Relaxed structures from a DFT study of Ir on Bi's site in SrBi2Ta2O9 (Cmc21)

They can include metastable forms and reference structures, such as a clean host or a free molecule. Learned potentials proposed many of the starting structures, and made any amorphous part.

A periodic cell (Bi35IrO162Sr18Ta36, charge +3, atomic moments summing to 0.9 μB), relaxed in r2SCAN:
252
Lattice="12.5713 8.3291 0 12.5713 -8.3291 0 0 0 -16.6749" pbc="T T T"
Bi 7.692 -1.784 -16.623
O 4.64 0.541 -16.47
Bi 17.587 -1.226 -16.272
Bi 20.05 1.524 -16.315
Bi 17.532 4.294 -16.28
Bi 7.69 4.51 -16.335
Ir 4.932 2.214 -16.169
O 10.515 -2.695 -15.503
O 14.705 -2.716 -15.516
O 2.058 0.022 -15.495
O 23.054 0.078 -15.503
O 14.739 2.845 -15.506
O 10.473 2.86 -15.516
O 10.873 -5.496 -15.407
O 14.166 -5.504 -15.431
O 14.303 0.046 -15.391
O 10.877 0.056 -15.38
O 10.905 5.598 -15.393
O 14.243 5.58 -15.414
O 6.272 -2.598 -15.223
O 18.886 -2.69 -15.119
O 18.866 0.096 -15.106
O 6.299 2.808 -15.103
O 18.828 2.856 -15.084
O 3.92 1.957 -14.375
O 12.615 -7.17 -14.05
Ta 14.643 -6.925 -14.05
O 12.611 -1.62 -14.061
O 8.6 -0.996 -14.099
O 16.541 -1.029 -14.123
O 12.595 3.898 -14.064
O 8.643 4.573 -14.127
O 16.529 4.587 -14.121
Ta 10.459 -6.927 -14.001
Sr 12.549 -4.136 -13.952
Ta 10.425 -1.358 -14.004
Ta 14.669 -1.375 -13.993
Sr 12.591 1.378 -13.996
O 21.194 1.763 -14.045
Ta 10.49 4.176 -14.002
Ta 14.653 4.173 -14.009
Sr 12.591 6.958 -13.998
Bi 7.555 -4.387 -13.49
Bi 20.134 -1.546 -13.489
Bi 17.606 1.204 -13.506
Bi 4.941 -1.646 -13.431
Bi 17.584 -4.265 -13.305
Bi 7.681 1.211 -13.298
O 10.473 -2.851 -12.731
O 14.728 -2.858 -12.732
O 23.064 -0.075 -12.735
O 2.225 -0.04 -12.745
O 10.436 2.693 -12.75
O 14.706 2.706 -12.719
O 10.888 -5.601 -12.621
O 14.349 -5.605 -12.63
O 10.877 -0.056 -12.617
O 14.307 -0.043 -12.603
O 10.902 5.499 -12.613
O 14.29 5.516 -12.635
O 6.269 -0.1 -12.398
O 6.276 -2.916 -12.334
O 18.873 -2.828 -12.262
O 18.878 -0.092 -12.311
O 6.353 2.707 -12.262
O 18.847 2.662 -12.301
O 3.967 -1.791 -11.39
O 8.635 1.036 -11.378
O 8.621 -4.541 -11.34
O 16.559 -4.499 -11.309
O 12.608 -3.941 -11.316
O 21.216 -1.749 -11.324
O 16.554 1.028 -11.28
O 12.552 1.643 -11.314
O 12.628 7.2 -11.327
Sr 12.589 -6.934 -11.21
Ta 10.466 -4.18 -11.231
Ta 14.657 -4.172 -11.216
Ta 2.096 -1.381 -11.229
Sr 12.578 -1.407 -11.214
Ta 10.559 1.389 -11.214
Ta 14.719 1.371 -11.217
Sr 12.611 4.171 -11.203
Ta 10.488 6.925 -11.229
Bi 7.536 -1.285 -10.695
Bi 17.617 -1.235 -10.703
Bi 5.036 1.544 -10.656
Bi 20.119 1.522 -10.725
Bi 7.582 4.324 -10.66
Bi 17.606 4.274 -10.713
O 10.484 -2.709 -9.961
O 14.683 -2.695 -9.955
O 2.155 0.081 -9.956
O 23.073 0.073 -9.957
O 10.452 2.863 -9.962
O 14.682 2.853 -9.953
O 10.881 -5.5 -9.844
O 14.307 -5.501 -9.837
O 10.862 0.059 -9.837
O 14.263 0.059 -9.838
O 10.906 5.611 -9.843
O 14.315 5.614 -9.842
O 6.281 0.069 -9.556
O 6.302 -2.716 -9.542
O 18.851 -2.696 -9.508
O 18.889 0.073 -9.525
O 18.853 2.84 -9.535
O 6.33 2.856 -9.495
O 8.623 -1.044 -8.593
O 12.601 -7.176 -8.522
O 12.566 -1.632 -8.524
O 16.522 -1.015 -8.54
O 3.975 1.756 -8.546
O 21.205 1.75 -8.541
O 12.582 3.925 -8.528
O 16.541 4.521 -8.529
O 8.647 4.557 -8.54
Ta 10.483 -6.932 -8.45
Sr 12.58 -4.162 -8.416
Ta 10.482 -1.389 -8.442
Ta 14.672 -1.378 -8.441
Ta 2.112 1.395 -8.434
Sr 12.59 1.393 -8.404
Ta 10.504 4.177 -8.44
Ta 14.687 4.173 -8.441
Sr 12.589 6.955 -8.421
Bi 17.589 1.207 -7.964
Bi 7.553 -4.358 -7.941
Bi 17.62 -4.345 -7.916
Bi 5.026 -1.583 -7.929
Bi 20.131 -1.567 -7.941
Bi 7.561 1.199 -7.925
O 10.445 -2.858 -7.169
O 14.677 -2.855 -7.169
O 2.134 -0.083 -7.174
O 23.048 -0.076 -7.171
O 10.475 2.694 -7.18
O 14.694 2.694 -7.172
O 10.879 -5.606 -7.063
O 14.293 -5.606 -7.056
O 10.87 -0.061 -7.066
O 14.271 -0.056 -7.058
O 10.886 5.501 -7.057
O 14.28 5.498 -7.061
O 6.304 -2.888 -6.753
O 6.284 -0.114 -6.759
O 18.871 -0.094 -6.758
O 18.835 2.666 -6.77
O 18.86 -2.871 -6.742
O 6.335 2.678 -6.728
O 8.619 -4.572 -5.765
O 3.959 -1.779 -5.764
O 21.201 -1.77 -5.751
O 8.635 0.982 -5.775
O 16.528 0.983 -5.773
Sr 12.571 -6.955 -5.651
O 16.528 -4.539 -5.735
Ta 10.466 -4.186 -5.67
Ta 14.677 -4.187 -5.66
O 12.564 -3.932 -5.731
Sr 12.586 -1.409 -5.653
Ta 10.485 1.368 -5.665
Ta 14.681 1.368 -5.662
O 12.579 1.622 -5.742
Ta 10.482 6.916 -5.67
Ta 14.671 6.92 -5.665
O 12.584 7.176 -5.744
Sr 12.585 4.145 -5.641
Bi 7.549 -1.208 -5.16
Bi 17.588 -1.236 -5.207
Bi 5.043 1.535 -5.15
Bi 20.096 1.496 -5.244
Bi 7.562 4.31 -5.177
Bi 17.585 4.332 -5.203
O 10.453 -2.716 -4.375
O 14.678 -2.712 -4.387
O 2.085 0.068 -4.388
O 23.048 0.063 -4.382
O 10.444 2.843 -4.4
O 14.698 2.843 -4.393
O 10.86 -5.514 -4.278
O 14.249 -5.515 -4.282
O 10.909 0.04 -4.287
O 14.283 0.038 -4.276
O 10.886 5.595 -4.286
O 14.281 5.593 -4.286
O 6.311 -2.736 -3.971
O 18.835 -2.707 -3.987
O 18.881 0.043 -3.994
O 6.263 0.068 -3.965
O 18.819 2.817 -4.031
O 6.292 2.892 -3.955
O 16.54 -1.033 -2.994
O 8.658 -0.941 -2.968
O 21.174 1.74 -3.02
O 3.937 1.776 -3.044
O 12.573 3.904 -2.979
O 8.632 4.555 -2.993
O 16.522 4.554 -2.975
O 12.547 -7.164 -2.907
Sr 12.545 -4.171 -2.917
O 12.585 -1.653 -2.935
Ta 10.509 -1.369 -2.891
Ta 14.689 -1.383 -2.889
Ta 2.107 1.392 -2.89
Sr 12.591 1.395 -2.862
Ta 23.031 1.385 -2.901
Ta 10.479 4.166 -2.894
Ta 14.671 4.172 -2.887
Sr 12.574 6.948 -2.888
Bi 7.522 -4.465 -2.553
Bi 17.605 -4.322 -2.512
Bi 20.102 -1.569 -2.466
Bi 5.023 -1.615 -2.407
Bi 17.585 1.156 -2.398
Bi 7.54 1.096 -2.237
O 14.767 -2.876 -1.613
O 10.448 -2.826 -1.588
O 2.112 -0.092 -1.617
O 22.989 -0.07 -1.596
O 10.48 2.702 -1.608
O 14.698 2.695 -1.611
O 10.793 -5.577 -1.486
O 14.289 -5.599 -1.504
O 14.291 -0.067 -1.499
O 10.901 -0.041 -1.499
O 10.868 5.5 -1.505
O 14.214 5.492 -1.52
O 18.884 -2.929 -1.256
O 6.313 -3.003 -1.237
O 6.481 -0.419 -1.197
O 18.887 -0.124 -1.191
O 18.868 2.618 -1.243
O 6.062 2.596 -1.106
O 3.902 -1.957 -0.275
O 12.584 -3.879 -0.22
O 8.64 0.986 -0.225
O 16.541 0.972 -0.219
O 12.603 1.612 -0.159
O 12.55 7.173 -0.201
Sr 12.543 -6.978 -0.121
O 16.509 -4.659 -0.109
O 8.55 -4.332 -0.098
Ta 10.408 -4.177 -0.105
Ta 14.493 -4.149 -0.117
O 21.208 -1.829 -0.148
Sr 12.557 -1.341 -0.066
Ta 10.466 1.371 -0.104
Ta 14.686 1.369 -0.108
Sr 12.569 4.131 -0.103
Ta 10.519 6.924 -0.111
Ta 14.679 6.903 -0.128

A periodic cell (Bi35IrO162Sr18Ta36, charge +6), relaxed in r2SCAN:
252
Lattice="12.5713 8.3291 0 12.5713 -8.3291 0 0 0 -16.6749" pbc="T T T"
O 8.484 1.202 -16.668
Bi 17.515 -1.117 -16.284
Bi 17.643 4.29 -16.34
Bi 7.595 4.628 -16.304
Bi 7.714 -1.517 -16.239
Bi 20.114 1.542 -16.236
O 10.427 -2.681 -15.565
O 14.824 -2.715 -15.529
O 2.114 0.051 -15.475
O 22.976 0.075 -15.535
O 14.636 2.836 -15.49
O 10.535 2.866 -15.526
O 10.872 -5.461 -15.425
O 14.428 -5.472 -15.416
O 14.265 0.034 -15.407
O 6.402 0.106 -15.439
O 10.807 0.071 -15.406
O 10.918 5.616 -15.409
O 14.266 5.597 -15.414
O 6.709 2.711 -15.33
O 6.365 -2.736 -15.117
O 18.781 -2.661 -15.139
O 18.85 0.105 -15.084
O 18.817 2.849 -15.076
O 8.639 4.59 -14.33
O 12.557 -1.658 -14.151
O 8.597 -1.106 -14.164
O 21.195 1.781 -14.154
O 12.53 -7.127 -14.135
O 16.517 -0.966 -14.105
O 16.527 4.558 -14.086
Ta 10.503 -6.942 -14.016
Ta 10.511 -1.395 -14.006
Ta 14.676 -1.37 -14.011
Ta 2.207 1.406 -14.005
Sr 12.559 1.403 -14.023
O 12.539 3.93 -14.038
Ta 10.521 4.174 -14.022
Ta 14.679 4.187 -14.012
Sr 12.602 6.983 -13.986
Sr 12.548 -4.197 -13.941
O 3.999 1.742 -13.776
Bi 7.551 -4.383 -13.507
Bi 20.055 -1.533 -13.464
Bi 17.569 1.239 -13.509
Bi 17.539 -4.439 -13.367
Bi 4.961 -1.63 -13.447
Bi 7.667 1.129 -13.347
O 10.358 2.704 -12.751
O 10.477 -2.869 -12.741
O 14.668 -2.844 -12.748
O 2.024 -0.062 -12.723
O 23.038 -0.071 -12.734
O 14.676 2.708 -12.724
O 10.83 -5.601 -12.612
O 14.232 -5.598 -12.64
O 10.849 -0.066 -12.64
O 14.243 -0.053 -12.63
O 10.804 5.501 -12.621
O 14.256 5.501 -12.635
O 6.277 -0.158 -12.356
O 6.262 -2.927 -12.317
O 18.805 -2.885 -12.298
O 18.837 -0.083 -12.306
O 6.384 2.659 -12.318
O 18.838 2.666 -12.294
O 16.524 -4.529 -11.426
O 3.935 -1.751 -11.436
O 8.621 0.963 -11.371
O 8.59 -4.525 -11.275
O 12.589 -3.933 -11.3
O 21.151 -1.737 -11.315
O 16.509 1.009 -11.301
O 12.516 1.639 -11.339
O 12.559 7.14 -11.283
Sr 12.573 -6.97 -11.225
Ta 10.436 -4.201 -11.219
Ta 14.608 -4.185 -11.238
Sr 12.558 -1.409 -11.194
Ta 10.517 1.39 -11.215
Ta 14.672 1.367 -11.236
Sr 12.57 4.175 -11.202
Ta 10.443 6.919 -11.224
Ta 14.63 6.927 -11.236
Bi 5.01 1.498 -10.757
Bi 17.593 4.253 -10.753
Bi 7.539 -1.344 -10.731
Bi 17.564 -1.244 -10.742
Bi 20.11 1.513 -10.746
Bi 7.558 4.337 -10.712
O 10.476 -2.698 -9.966
O 23.025 0.074 -9.955
O 14.307 -5.516 -9.856
O 14.678 -2.717 -9.947
O 14.236 0.041 -9.854
O 2.117 0.05 -9.948
O 10.418 2.841 -9.946
O 14.639 2.822 -9.936
O 10.875 -5.504 -9.84
O 10.851 0.056 -9.833
O 10.828 5.594 -9.837
O 14.303 5.583 -9.847
O 6.259 -2.728 -9.555
O 6.279 0.07 -9.604
O 6.312 2.818 -9.554
O 18.819 -2.707 -9.533
O 18.867 0.052 -9.543
O 18.823 2.812 -9.544
O 8.593 -1.065 -8.597
O 16.512 -0.995 -8.556
O 3.971 1.728 -8.588
O 12.579 -7.179 -8.513
O 12.552 -1.617 -8.482
Ta 10.451 -1.399 -8.457
Ta 2.111 1.384 -8.452
Ta 23.042 1.386 -8.454
O 21.186 1.776 -8.54
O 12.545 3.917 -8.504
O 8.599 4.532 -8.531
O 16.521 4.511 -8.504
Sr 12.582 -4.169 -8.424
Ta 14.664 -1.376 -8.448
Sr 12.574 1.385 -8.416
Ta 10.457 4.17 -8.428
Ta 14.666 4.157 -8.441
Sr 12.563 6.937 -8.437
Bi 7.478 1.194 -8.107
Bi 7.55 -4.407 -7.991
Bi 17.608 -4.354 -7.972
Bi 4.956 -1.623 -7.987
Bi 20.09 -1.539 -8.026
Bi 17.579 1.205 -8.009
O 10.436 -2.86 -7.173
O 14.704 -2.844 -7.152
O 2.13 -0.071 -7.163
O 23 -0.082 -7.167
O 10.862 -5.614 -7.066
O 14.325 -5.604 -7.067
O 14.279 -0.049 -7.059
O 10.413 2.689 -7.136
O 14.69 2.695 -7.143
O 14.266 5.501 -7.071
O 10.766 -0.048 -7.037
O 10.84 5.495 -7.049
O 6.252 -2.906 -6.778
O 18.86 -2.868 -6.797
O 6.29 -0.139 -6.847
O 18.863 -0.083 -6.793
O 6.304 2.647 -6.817
O 18.814 2.681 -6.762
O 8.602 -4.549 -5.761
O 12.576 -3.966 -5.758
O 3.949 -1.781 -5.782
O 12.563 7.175 -5.765
Sr 12.583 -6.951 -5.657
O 16.549 -4.561 -5.686
Ta 10.467 -4.209 -5.69
Ta 14.687 -4.194 -5.67
O 21.189 -1.809 -5.681
Sr 12.585 -1.433 -5.679
O 16.525 0.934 -5.738
O 12.586 1.619 -5.734
Sr 12.579 4.154 -5.656
Ta 10.487 6.928 -5.664
Ta 14.663 6.915 -5.677
Ta 10.523 1.363 -5.645
Ta 14.671 1.363 -5.648
Bi 7.5 -1.415 -5.37
Bi 17.543 -1.153 -5.262
O 8.644 1.049 -5.335
Bi 5.022 1.489 -5.3
Bi 17.559 4.264 -5.259
Bi 7.652 4.407 -5.346
Bi 20.112 1.533 -5.222
O 10.527 -2.738 -4.39
O 14.622 -2.733 -4.361
O 2.061 0.048 -4.368
O 23.064 0.069 -4.375
O 10.56 2.835 -4.354
O 14.76 2.834 -4.363
O 10.855 -5.523 -4.29
O 14.263 -5.525 -4.28
O 10.976 0.018 -4.262
O 14.25 0.02 -4.27
O 10.924 5.597 -4.284
O 14.271 5.587 -4.295
O 6.317 0.009 -4.137
O 6.401 2.763 -4.077
O 6.289 -2.77 -4.043
O 18.809 -2.813 -4.017
O 18.887 0.02 -4.004
O 18.801 2.807 -4.007
O 8.643 -1.024 -3.16
Bi 7.885 1.096 -3.143
O 3.99 1.736 -3.136
O 8.641 4.56 -3.078
Sr 12.544 -4.189 -2.961
O 16.539 -1.022 -3.05
O 21.179 1.774 -3.014
O 12.563 -7.12 -2.859
Ta 10.468 -6.933 -2.886
Ta 10.512 -1.413 -2.912
Ta 14.706 -1.385 -2.887
Ta 2.166 1.4 -2.902
O 12.632 3.913 -2.928
Ta 10.466 4.202 -2.899
Ta 14.633 4.187 -2.876
O 16.526 4.687 -2.929
Sr 12.603 6.987 -2.891
O 12.569 -1.656 -2.809
Sr 12.562 1.394 -2.84
Bi 17.827 -4.312 -2.721
Bi 7.513 -4.409 -2.506
Bi 4.995 -1.718 -2.452
Bi 20.089 -1.499 -2.493
Bi 17.596 1.204 -2.401
O 10.399 -2.865 -1.611
O 14.89 -2.877 -1.59
O 2.126 -0.059 -1.598
O 22.944 -0.083 -1.615
O 10.433 2.73 -1.598
O 14.731 2.72 -1.589
O 10.824 -5.567 -1.483
O 14.43 -5.558 -1.48
O 14.325 -0.063 -1.5
O 10.688 -0.03 -1.499
O 10.909 5.509 -1.518
O 14.258 5.534 -1.497
O 18.848 -2.883 -1.287
O 6.539 0.16 -1.309
O 6.354 -2.837 -1.221
O 18.876 -0.104 -1.218
O 18.811 2.711 -1.216
O 6.855 2.84 -1.249
O 3.978 -1.81 -0.262
O 12.612 -3.851 -0.188
O 21.207 -1.906 -0.222
O 16.53 1.012 -0.174
O 12.556 1.569 -0.218
O 12.543 7.224 -0.193
Sr 12.607 -6.95 -0.098
O 8.501 -4.468 -0.099
Ta 10.322 -4.197 -0.115
Ta 14.429 -4.108 -0.132
Ta 2.167 -1.393 -0.113
Sr 12.487 -1.265 -0.111
Ta 10.362 1.404 -0.11
Ta 14.655 1.376 -0.112
O 4.623 1.835 -0.135
Sr 12.582 4.123 -0.109
Ta 10.58 6.935 -0.117
Ir 6.32 1.516 -0.03

A periodic cell (Bi35IrO162Sr18Ta36, charge +5, atomic moments summing to 0.9 μB), relaxed in r2SCAN:
252
Lattice="12.5713 8.3291 0 12.5713 -8.3291 0 0 0 -16.6749" pbc="T T T"
Bi 7.686 -1.809 -16.604
O 4.903 0.488 -16.478
Bi 20.024 1.519 -16.329
Bi 17.525 4.287 -16.273
Bi 7.714 4.572 -16.302
Bi 17.544 -1.202 -16.245
Ir 4.975 2.183 -16.183
O 10.53 -2.691 -15.492
O 14.717 -2.716 -15.518
O 2.118 0.041 -15.52
O 23.06 0.083 -15.491
O 10.469 2.867 -15.519
O 14.739 2.852 -15.503
O 10.861 -5.497 -15.396
O 14.162 -5.49 -15.42
O 10.866 0.062 -15.374
O 14.311 0.05 -15.386
O 10.91 5.602 -15.394
O 14.245 5.59 -15.411
O 6.276 -2.617 -15.214
O 18.87 -2.682 -15.111
O 18.855 0.103 -15.1
O 6.289 2.801 -15.122
O 18.812 2.851 -15.078
O 3.932 1.974 -14.531
O 8.643 4.585 -14.169
O 12.651 -7.183 -14.051
Ta 14.588 -6.939 -14.052
O 12.622 -1.608 -14.057
O 8.591 -1.01 -14.092
O 16.546 -1.027 -14.132
O 12.586 3.905 -14.06
O 16.53 4.59 -14.124
Ta 10.422 -1.351 -13.998
Ta 14.669 -1.372 -13.987
Sr 12.591 1.377 -13.991
Ta 22.987 1.408 -13.998
O 21.166 1.735 -14.017
Ta 10.498 4.173 -14.001
Ta 14.656 4.176 -14.004
Sr 12.581 6.941 -13.987
Sr 12.542 -4.12 -13.945
Bi 7.535 -4.37 -13.489
Bi 20.122 -1.508 -13.475
Bi 17.596 1.226 -13.493
Bi 4.934 -1.64 -13.413
Bi 7.692 1.192 -13.271
Bi 17.574 -4.217 -13.235
O 2.256 -0.041 -12.761
O 14.741 -2.855 -12.732
O 10.487 -2.848 -12.726
O 23.08 -0.066 -12.733
O 10.416 2.696 -12.75
O 14.704 2.712 -12.715
O 10.895 -5.603 -12.626
O 14.416 -5.606 -12.637
O 10.869 -0.051 -12.614
O 14.322 -0.038 -12.596
O 10.886 5.502 -12.612
O 14.292 5.519 -12.634
O 6.261 -0.101 -12.377
O 6.268 -2.918 -12.329
O 18.862 -2.803 -12.253
O 18.87 -0.074 -12.303
O 6.339 2.703 -12.284
O 18.837 2.675 -12.292
O 3.969 -1.786 -11.389
O 8.629 1.033 -11.362
O 8.618 -4.53 -11.339
O 16.578 -4.444 -11.284
O 12.625 -3.951 -11.329
O 21.208 -1.725 -11.323
O 16.557 1.045 -11.252
O 12.546 1.647 -11.316
O 12.636 7.206 -11.334
Sr 12.586 -6.927 -11.192
Ta 10.457 -4.179 -11.229
Ta 14.651 -4.161 -11.204
Ta 2.093 -1.377 -11.222
Sr 12.574 -1.4 -11.207
Ta 10.561 1.394 -11.206
Ta 14.721 1.377 -11.208
Sr 12.611 4.177 -11.196
Ta 10.482 6.932 -11.225
Bi 7.537 -1.289 -10.675
Bi 17.603 -1.224 -10.678
Bi 20.116 1.524 -10.723
Bi 17.601 4.268 -10.706
Bi 5.038 1.539 -10.633
Bi 7.597 4.331 -10.622
O 10.496 -2.711 -9.957
O 14.675 -2.685 -9.95
O 2.157 0.094 -9.962
O 23.081 0.078 -9.952
O 10.447 2.871 -9.961
O 14.671 2.863 -9.946
O 10.882 -5.497 -9.845
O 14.32 -5.496 -9.835
O 10.857 0.062 -9.832
O 14.261 0.065 -9.832
O 10.902 5.618 -9.845
O 14.323 5.622 -9.836
O 6.294 -2.718 -9.532
O 18.853 -2.685 -9.493
O 6.276 0.07 -9.539
O 18.89 0.079 -9.512
O 18.849 2.838 -9.528
O 6.334 2.862 -9.486
O 8.62 -1.045 -8.581
O 12.603 -7.164 -8.513
O 12.566 -1.628 -8.514
O 16.52 -1.008 -8.531
O 3.982 1.756 -8.537
O 21.203 1.76 -8.539
O 12.573 3.935 -8.522
O 16.542 4.518 -8.503
O 8.642 4.561 -8.545
Ta 10.48 -6.927 -8.443
Sr 12.577 -4.161 -8.406
Ta 10.484 -1.387 -8.435
Ta 14.667 -1.373 -8.431
Ta 2.114 1.398 -8.427
Sr 12.588 1.397 -8.397
Ta 10.509 4.181 -8.435
Ta 14.687 4.176 -8.431
Sr 12.583 6.961 -8.413
Bi 17.585 1.226 -7.974
Bi 7.559 -4.359 -7.943
Bi 17.623 -4.344 -7.9
Bi 5.01 -1.582 -7.932
Bi 20.128 -1.549 -7.936
Bi 7.568 1.203 -7.913
O 10.442 -2.852 -7.158
O 14.679 -2.851 -7.16
O 2.136 -0.083 -7.175
O 23.034 -0.069 -7.162
O 10.47 2.7 -7.174
O 14.686 2.696 -7.163
O 10.872 -5.599 -7.058
O 10.866 -0.056 -7.061
O 10.869 5.509 -7.054
O 14.274 5.502 -7.058
O 14.302 -5.599 -7.049
O 14.268 -0.053 -7.05
O 6.287 -0.125 -6.754
O 18.863 -0.08 -6.759
O 18.828 2.681 -6.764
O 6.306 -2.874 -6.743
O 18.865 -2.86 -6.732
O 6.337 2.681 -6.712
O 8.609 -4.571 -5.759
O 3.956 -1.778 -5.758
O 8.628 0.98 -5.771
O 16.524 0.971 -5.757
O 16.534 -4.532 -5.694
Ta 10.458 -4.183 -5.662
Ta 14.678 -4.184 -5.65
O 12.555 -3.93 -5.715
O 21.194 -1.777 -5.71
Ta 10.478 1.37 -5.66
Ta 14.674 1.369 -5.654
O 12.576 1.617 -5.721
Ta 10.48 6.921 -5.661
Ta 14.667 6.923 -5.662
O 12.578 7.183 -5.744
Sr 12.567 -6.948 -5.647
Sr 12.58 -1.406 -5.649
Sr 12.581 4.148 -5.64
Bi 7.522 -1.248 -5.21
Bi 17.568 -1.204 -5.231
Bi 20.096 1.493 -5.242
Bi 7.588 4.326 -5.194
Bi 17.575 4.311 -5.23
Bi 5.05 1.53 -5.133
O 10.424 -2.715 -4.356
O 14.666 -2.711 -4.374
O 2.075 0.073 -4.384
O 23.051 0.065 -4.368
O 10.44 2.845 -4.394
O 14.708 2.845 -4.387
O 10.848 -5.513 -4.269
O 14.245 -5.513 -4.275
O 10.878 0.037 -4.274
O 14.281 0.035 -4.265
O 10.897 5.597 -4.284
O 14.281 5.598 -4.283
O 6.303 -2.761 -3.986
O 18.801 -2.738 -3.975
O 6.283 0.048 -3.972
O 18.882 0.021 -3.99
O 18.803 2.803 -4.029
O 6.316 2.888 -3.93
O 16.544 -1.046 -2.988
O 21.159 1.733 -3.023
O 3.942 1.783 -3.048
O 12.579 3.907 -2.975
O 8.636 4.577 -3.009
O 16.518 4.571 -2.96
O 12.54 -7.146 -2.878
Sr 12.538 -4.177 -2.922
O 12.568 -1.655 -2.92
Ta 10.525 -1.374 -2.876
Ta 14.695 -1.378 -2.881
O 8.641 -0.93 -2.873
Ta 2.113 1.398 -2.889
Sr 12.586 1.398 -2.86
Ta 23.017 1.389 -2.894
Ta 10.476 4.175 -2.892
Ta 14.658 4.171 -2.885
Sr 12.576 6.96 -2.895
Bi 7.505 -4.459 -2.573
Bi 17.655 -4.25 -2.59
Bi 20.101 -1.548 -2.479
Bi 4.972 -1.666 -2.441
Bi 17.581 1.153 -2.392
Bi 7.603 1.01 -2.307
O 14.778 -2.879 -1.607
O 10.446 -2.821 -1.569
O 2.125 -0.088 -1.619
O 22.97 -0.062 -1.581
O 10.483 2.711 -1.606
O 14.703 2.699 -1.606
O 10.759 -5.566 -1.471
O 14.303 -5.595 -1.491
O 14.292 -0.068 -1.493
O 10.908 -0.032 -1.493
O 10.87 5.511 -1.502
O 14.209 5.5 -1.518
O 6.31 -2.974 -1.255
O 18.899 -2.951 -1.277
O 6.41 -0.362 -1.168
O 18.896 -0.116 -1.179
O 18.854 2.633 -1.24
O 6.018 2.56 -1.066
O 3.913 -1.944 -0.289
O 12.579 -3.875 -0.216
O 8.638 0.986 -0.248
O 16.543 0.968 -0.213
O 12.607 1.61 -0.151
O 12.55 7.195 -0.192
Sr 12.529 -6.965 -0.139
O 8.525 -4.256 -0.063
Ta 10.386 -4.169 -0.093
Ta 14.465 -4.14 -0.12
O 21.208 -1.833 -0.131
Sr 12.552 -1.325 -0.054
Ta 10.457 1.376 -0.104
Ta 14.68 1.375 -0.104
Sr 12.568 4.128 -0.102
Ta 10.543 6.931 -0.107
Ta 14.688 6.9 -0.133
O 16.507 -4.733 -0.041

A periodic cell (Bi15IrO72Sr8Ta16, charge +2, atomic moments summing to 1.8 μB), relaxed in r2SCAN with forces of up to 0.24 eV/Å left:
112
Lattice="0 0 -11.1166 0 11.1055 -5.5583 12.5713 -2.7764 0" pbc="T T T"
O 10.51 8.371 -15.479
O 1.696 8.336 -15.408
O 6.22 8.54 -15.11
O 8.631 4.55 -14.103
O 3.942 7.376 -14.101
Ta 10.471 4.176 -14.001
O 0.038 6.659 -14.003
Ta 2.09 6.924 -13.974
Sr 0.003 9.726 -14.006
Bi 5.023 3.912 -13.461
Bi 7.479 6.808 -13.523
Bi 4.9 9.514 -13.458
O 10.479 2.698 -12.709
O 2.3 5.416 -12.723
O 10.424 8.28 -12.726
O 1.707 2.712 -12.63
O 10.868 5.511 -12.629
O 1.703 8.261 -12.612
O 6.291 5.405 -12.322
O 6.243 8.227 -12.312
O 6.206 2.564 -12.118
O 8.61 0.985 -11.332
O 0.092 4.43 -11.308
O 8.616 6.56 -11.316
O 3.957 9.309 -11.317
O 0.005 9.969 -11.326
Sr 12.55 -1.447 -11.223
Ta 10.42 1.356 -11.24
O 3.955 3.361 -11.156
Ta 2.013 4.124 -11.213
Sr 12.545 4.175 -11.211
Ta 10.481 6.955 -11.247
Ta 2.091 9.705 -11.228
Bi 7.396 -1.155 -10.849
Bi 7.653 4.478 -10.762
Bi 4.983 7.117 -10.682
Ir 5.127 1.975 -10.483
O 2.038 0.026 -9.961
O 2.23 5.57 -9.957
O 10.913 0.021 -9.868
O 10.483 2.808 -9.941
O 10.87 5.587 -9.867
O 1.719 8.359 -9.857
O 10.457 8.383 -9.928
O 6.1 0.442 -9.837
O 1.621 2.798 -9.84
O 6.295 3.045 -9.459
O 6.316 5.699 -9.541
O 6.293 8.438 -9.53
O 3.961 1.771 -8.857
O 8.59 -0.947 -8.562
O 8.626 4.525 -8.554
O 0.037 6.673 -8.565
Ta 10.401 -1.352 -8.474
Ta 2.065 1.381 -8.476
Ta 10.469 4.179 -8.463
O 3.965 7.286 -8.547
O 0.058 1.141 -8.447
Sr 12.557 1.381 -8.411
Ta 2.088 6.935 -8.449
Sr 12.57 6.939 -8.436
Bi 7.516 6.831 -7.966
Bi 4.924 9.529 -7.978
Bi 7.516 1.268 -7.864
Bi 4.974 4.13 -7.784
O 2.227 -0.104 -7.204
O 10.503 2.717 -7.168
O 2.128 5.454 -7.176
O 10.86 -0.047 -7.085
O 1.843 2.703 -7.061
O 10.871 5.5 -7.079
O 1.7 8.247 -7.075
O 10.412 8.263 -7.148
O 6.244 -0.104 -6.834
O 6.272 8.253 -6.764
O 6.259 2.709 -6.719
O 6.274 5.508 -6.747
O 8.605 1.067 -5.867
O 0.014 4.359 -5.765
O 12.559 7.142 -5.772
O 3.932 9.304 -5.798
Sr 0.001 1.397 -5.675
Ta 10.479 1.375 -5.684
O 3.989 3.862 -5.697
O 8.622 6.513 -5.687
Sr 0.002 6.912 -5.657
Ta 10.472 6.908 -5.666
Ta 2.076 9.677 -5.664
Ta 2.1 4.15 -5.648
Bi 7.494 -1.24 -5.22
Bi 4.978 1.59 -5.123
Bi 7.547 4.417 -5.12
Bi 4.957 7.179 -5.148
O 2.104 0.065 -4.407
O 10.504 2.816 -4.373
O 2.094 5.61 -4.377
O 10.845 0.031 -4.312
O 1.706 2.804 -4.296
O 10.91 5.556 -4.289
O 6.272 0.125 -4.064
O 6.271 2.88 -3.87
O 6.222 5.684 -3.95
O 12.56 -1.63 -2.959
O 8.615 -0.969 -2.998
O 3.938 1.756 -3.008
Ta 10.455 -1.377 -2.889
Ta 2.08 1.376 -2.88
Sr 12.555 1.371 -2.902
Bi 7.481 1.185 -2.424
O 2.097 -0.108 -1.635
O 10.896 -0.038 -1.51
O 6.247 -0.187 -1.355
